DFT results

r²SCAN gives MnAs2 (P21/c) a maximum magnetic moment on an individual atom of 3.43 μ_B, a magnetisation μ_0M of 0.63 T, a magnitude of the spin polarization at the Fermi level of 50 % and an energy of the lowest non-ferromagnetic order relative to the ferromagnetic state of 7 meV per magnetic atom.

GGA-PBE predicts that hexagonal ScMnSi (P6̄2m) has a maximum magnetic moment on an individual atom of 2.18 μ_B, a magnetisation μ_0M of 0.51 T, a magnitude of the spin polarization at the Fermi level of 32 % and an energy of the lowest non-ferromagnetic order relative to the ferromagnetic state of 7 meV per magnetic atom.

GGA-PBE gives hexagonal NpPd₃Be₂ (P6/mmm) a maximum magnetic moment on an individual atom of 3.85 μ_B, a magnetisation μ_0M of 0.55 T, a magnitude of the spin polarization at the Fermi level of 65 % and an energy of the lowest non-ferromagnetic order relative to the ferromagnetic state of 2 meV per magnetic atom.

r²SCAN gives rhombohedral ZnMnTi₂O₆ (R3) a maximum magnetic moment on an individual atom of 4.04 μ_B, a magnetisation μ_0M of 0.00 T and an energy of the lowest non-ferromagnetic order relative to the ferromagnetic state of -10 meV per magnetic atom.

r2SCAN+U predicts that rhombohedral Li₂CrO₃ (R3m) has a maximum magnetic moment on an individual atom of 2.44 μ_B, a magnetisation μ_0M of 0.00 T and an energy of the lowest non-ferromagnetic order relative to the ferromagnetic state of -25 meV per magnetic atom.

r²SCAN predicts that NiAs-type CoSb has a maximum magnetic moment on an individual atom of 0.72 μ_B, a magnetisation μ_0M of 0.00 T, a magnitude of the spin polarization at the Fermi level of 0.0 % and an energy of the lowest non-ferromagnetic order relative to the ferromagnetic state of -13.7 meV per magnetic atom.

r2SCAN+U predicts that rhombohedral FeGaF₆ (R3̄) has a maximum magnetic moment on an individual atom of 4.12 μ_B, a magnetisation μ_0M of 0.00 T and an energy of the lowest non-ferromagnetic order relative to the ferromagnetic state of -4 meV per magnetic atom.

r²SCAN gives orthorhombic Mn₃Co₆Sn₂As (Cmmm) a maximum magnetic moment on an individual atom of 3.60 μ_B, a magnetisation μ_0M of 1.23 T, a magnitude of the spin polarization at the Fermi level of 72 % and an energy of the lowest non-ferromagnetic order relative to the ferromagnetic state of 53 meV per magnetic atom.

r²SCAN predicts that Pb2PdTeO6 (R-3) has a maximum magnetic moment on an individual atom of 1.25 μ_B, a magnetisation μ_0M of 0.00 T and an energy of the lowest non-ferromagnetic order relative to the ferromagnetic state of -42 meV per magnetic atom.

r2SCAN+rVV10 predicts that tetragonal Cs₂RhCl₄F₂ (I4/mmm) (remark: the magnetic order is undecided) has a maximum magnetic moment on an individual atom of 0.57 μ_B, a magnetisation μ_0M of 0.05 T and an energy of the lowest non-ferromagnetic order relative to the ferromagnetic state of 0.0 meV per magnetic atom.

Experimentally, MnS2 (pyrite, Pa-3) has an ordered moment of 5 μB (for Mn). GGA-PBE gives orthorhombic MnS₂ (Pnnm) a maximum magnetic moment on an individual atom of 1.21 μ_B, a magnetisation μ_0M of 0.00 T, a magnitude of the spin polarization at the Fermi level of 0.0 % and an energy of the lowest non-ferromagnetic order relative to the ferromagnetic state of -29 meV per magnetic atom.

r²SCAN predicts that monoclinic NiCo₂S₂ (C2) has a maximum magnetic moment on an individual atom of 1.14 μ_B, a magnetisation μ_0M of 0.00 T, a magnitude of the spin polarization at the Fermi level of 0.0 % and an energy of the lowest non-ferromagnetic order relative to the ferromagnetic state of -50.2 meV per magnetic atom.

r2SCAN+rVV10 gives orthorhombic MnSbS₂Cl (Pnma) a maximum magnetic moment on an individual atom of 4.31 μ_B, a magnetisation μ_0M of 0.00 T and an energy of the lowest non-ferromagnetic order relative to the ferromagnetic state of -32 meV per magnetic atom.

r²SCAN gives tetragonal GdRe₂Si₂ (I4/mmm) a maximum magnetic moment on an individual atom of 7.10 μ_B, a magnetisation μ_0M of 0.98 T, a magnitude of the spin polarization at the Fermi level of 1 % and an energy of the lowest non-ferromagnetic order relative to the ferromagnetic state of 2 meV per magnetic atom.

r²SCAN gives tetragonal U₃P₂S₂ (I4̄) a maximum magnetic moment on an individual atom of 2.38 μ_B, a magnetisation μ_0M of 0.63 T, a magnitude of the spin polarization at the Fermi level of 100 % and an energy of the lowest non-ferromagnetic order relative to the ferromagnetic state of 38 meV per magnetic atom.

r2SCAN+rVV10 predicts that trigonal In₂VTe₄ (P3̄m1) (remark: the magnetic order is undecided) has a maximum magnetic moment on an individual atom of 2.60 μ_B, a magnetisation μ_0M of 0.00 T and an energy of the lowest non-ferromagnetic order relative to the ferromagnetic state of -1 meV per magnetic atom.

Experiment gives Mn2O3 (Pbca) an ordered moment of 3.3 μB (for Mn, 2 K, neutron powder diffraction). r2SCAN+U predicts that orthorhombic Mn₂O₃ (Fdd2) has a maximum magnetic moment on an individual atom of 3.36 μ_B, a magnetisation μ_0M of 1.84 T and an energy of the lowest non-ferromagnetic order relative to the ferromagnetic state of 14 meV per magnetic atom.

r²SCAN gives tetragonal RbAgCu₂F₆ (P4/nbm) a maximum magnetic moment on an individual atom of 0.73 μ_B, a magnetisation μ_0M of 0.00 T and an energy of the lowest non-ferromagnetic order relative to the ferromagnetic state of -53 meV per magnetic atom.

GGA-PBE predicts that UMgSn (P4/nmm) has a maximum magnetic moment on an individual atom of 2.75 μ_B, a magnetisation μ_0M of 0.56 T, a magnitude of the spin polarization at the Fermi level of 66 % and an energy of the lowest non-ferromagnetic order relative to the ferromagnetic state of 42 meV per magnetic atom.

r²SCAN gives rhombohedral KIrF₆ (R3̄) a maximum magnetic moment on an individual atom of 0.90 μ_B, a magnetisation μ_0M of 0.00 T and an energy of the lowest non-ferromagnetic order relative to the ferromagnetic state of -2 meV per magnetic atom.

r2SCAN+rVV10 predicts that tetragonal Ti₂FeCo₂Sb₂ (P4̄m2) has a maximum magnetic moment on an individual atom of 1.98 μ_B, a magnetisation μ_0M of 0.25 T, a magnitude of the spin polarization at the Fermi level of 36 % and an energy of the lowest non-ferromagnetic order relative to the ferromagnetic state of 12 meV per magnetic atom.

r2SCAN+U gives trigonal LiCaFeF₆ (P312) a maximum magnetic moment on an individual atom of 4.10 μ_B, a magnetisation μ_0M of 0.52 T and an energy of the lowest non-ferromagnetic order relative to the ferromagnetic state of 0.0 meV per magnetic atom.

r²SCAN predicts that EuOs4Si2P2 (I4/mmm) has a maximum magnetic moment on an individual atom of 6.65 μ_B, a magnetisation μ_0M of 0.57 T, a magnitude of the spin polarization at the Fermi level of 50 % and an energy of the lowest non-ferromagnetic order relative to the ferromagnetic state of 18 meV per magnetic atom.

Measurements on LiCrO2 (R-3m) find an ordered moment of 2.68 μB (for Cr, give or take 0.13). r2SCAN+U predicts that monoclinic LiCrO₂ (C2/m) has a maximum magnetic moment on an individual atom of 2.35 μ_B, a magnetisation μ_0M of 0.00 T and an energy of the lowest non-ferromagnetic order relative to the ferromagnetic state of -70 meV per magnetic atom.

r²SCAN gives rhombohedral CaFe₂Cr₃O₈ (R3̄m) a maximum magnetic moment on an individual atom of 3.45 μ_B, a magnetisation μ_0M of 0.00 T, a magnitude of the spin polarization at the Fermi level of 100 % and an energy of the lowest non-ferromagnetic order relative to the ferromagnetic state of -121 meV per magnetic atom.

r²SCAN predicts that cubic Mn₃RhC (Pm3̄m) has a maximum magnetic moment on an individual atom of 2.98 μ_B, a magnetisation μ_0M of 0.00 T, a magnitude of the spin polarization at the Fermi level of 0.0 % and an energy of the lowest non-ferromagnetic order relative to the ferromagnetic state of -178 meV per magnetic atom.

GGA-PBE predicts that orthorhombic Fe₂ZrO₃F₄ (Pmna) has a maximum magnetic moment on an individual atom of 2.85 μ_B, a magnetisation μ_0M of 0.00 T, a magnitude of the spin polarization at the Fermi level of 0.0 % and an energy of the lowest non-ferromagnetic order relative to the ferromagnetic state of -567 meV per magnetic atom.

In experiments on FeScO3 (R3c), the ordered moment is 3.71 μB (for Fe, 5 K, neutron powder diffraction). r²SCAN predicts that h-FeScO₃ has a maximum magnetic moment on an individual atom of 3.68 μ_B, a magnetisation μ_0M of 0.00 T and an energy of the lowest non-ferromagnetic order relative to the ferromagnetic state of -267 meV per magnetic atom.

Measurements on NiFeAlO4 (spinel, Fd-3m) find a saturation magnetisation of 0.09 T. GGA-PBE gives NiFeAlO4 (Imma) a maximum magnetic moment on an individual atom of 3.41 μ_B, a magnetisation μ_0M of 0.50 T and an energy of the lowest non-ferromagnetic order relative to the ferromagnetic state of -266 meV per magnetic atom.

GGA-PBE predicts that tetragonal Fe₄CoIr₃ (P4/mmm) has a maximum magnetic moment on an individual atom of 2.99 μ_B, a magnetisation μ_0M of 0.00 T, a magnitude of the spin polarization at the Fermi level of 0.0 % and an energy of the lowest non-ferromagnetic order relative to the ferromagnetic state of -75 meV per magnetic atom.

r²SCAN gives Ti2CoGa (Fm-3m) a maximum magnetic moment on an individual atom of 1.78 μ_B, a magnetisation μ_0M of 0.00 T, a magnitude of the spin polarization at the Fermi level of 0.0 % and an energy of the lowest non-ferromagnetic order relative to the ferromagnetic state of -25 meV per magnetic atom.

r²SCAN predicts that tetragonal KMnCrSe₂ (P4₂/mmc) has a maximum magnetic moment on an individual atom of 3.99 μ_B and a magnetisation μ_0M of 0.00 T.